{"formula": "CO2", "sg": "Pbcn", "case": "P = 4 GPa", "xc": "r2SCAN+D3(BJ)", "remark": "without LO-TO splitting", "maximum zone-center phonon frequency (no LO-TO splitting) [cm^-1]": 2423, "lab value": "CO2 (alpha-CO2 (cubic), Pa-3): highest zone-centre phonon = 2344 cm⁻¹ (film, 65 K, infrared transmission spectroscopy)"}
{"formula": "CoRhNi10", "sg": "I4/mmm", "xc": "r²SCAN", "a [Å]": 3.513, "unit-cell parameter c [Å]": 21.18, "crystallographic density Dx [g/cm3]": 9.515, "average nearest-neighbor distance ⟨dNN⟩ [Å]": 2.465, "shortest Co–neighbor distance in the first coordination shell [Å]": 2.484, "largest Co–ligand distance in the first coordination shell [Å]": 2.545}
{"formula": "ScGaF6", "sg": "R-3", "xc": "SevenNet-l3i5 (machine-learned potential)", "Hill shear modulus [GPa]": 31.81, "VRH Young's modulus [GPa]": 64.55, "elastic tensor component C11 [GPa]": 59.29, "elastic tensor component C12 [GPa]": -22.05, "elastic tensor component C13 [GPa]": 17.99, "elastic tensor component C33 [GPa]": 84.99}
{"formula": "Mg2PdH4", "sg": "I4/mmm", "xc": "SOGGA11", "density of states N(E) averaged over approximately EF ± 0.2 eV [states/eV per atom]": 0.125, "Hill shear modulus [GPa]": 38.87, "VRH Young's modulus [GPa]": 97.80, "elastic tensor component C11 [GPa]": 111.1, "elastic tensor component C12 [GPa]": 58.46, "elastic tensor component C13 [GPa]": 26.46}
{"formula": "ordered Rb0.5K0.5AgCl3", "sg": "P-1", "case": "P = 2 GPa", "xc": "r²SCAN", "a [Å]": 3.990, "b-axis length [Å]": 8.050, "unit-cell parameter c [Å]": 8.591, "crystallographic density Dx [g/cm3]": 3.603, "average nearest-neighbor distance ⟨dNN⟩ [Å]": 2.513, "shortest K–neighbor distance in the first coordination shell [Å]": 2.957}
{"formula": "3R delafossite YCuO2", "xc": "GGA-PBEsol", "calculated lowest direct band-gap energy E_dir [eV]": 2.649}
{"formula": "Ti2MoRh", "sg": "Pm-3m", "xc": "MACE-MPA-0 (machine-learned potential)", "heat of formation [eV/atom]": -0.5}
{"formula": "LiLa2AuO2Te2", "sg": "P-4m2", "xc": "HSE", "calculated energy band gap [eV]": 2.0}
{"formula": "Sr2CoGe", "sg": "R3m", "case": "+2% [0001] uniaxial strain", "xc": "HSE", "calculated energy band gap [eV]": 0.0}
{"formula": "CrRh4CoAl2", "sg": "P4/mmm", "xc": "r²SCAN", "calculated energy band gap [eV]": 0.0}
{"formula": "GeC", "sg": "P3m1", "xc": "GFN1-xTB (tight binding)", "V/N [Å³/atom]": 12}
{"formula": "MgZnO2", "sg": "I-42d", "case": "+1.5% biaxial strain in the (001) plane", "xc": "DD-RSH-CAM", "calculated lowest direct band-gap energy E_dir [eV]": 5.262, "lab value": "MgZnO2 (alloy, P63mc): band gap = 4.5 eV (film)"}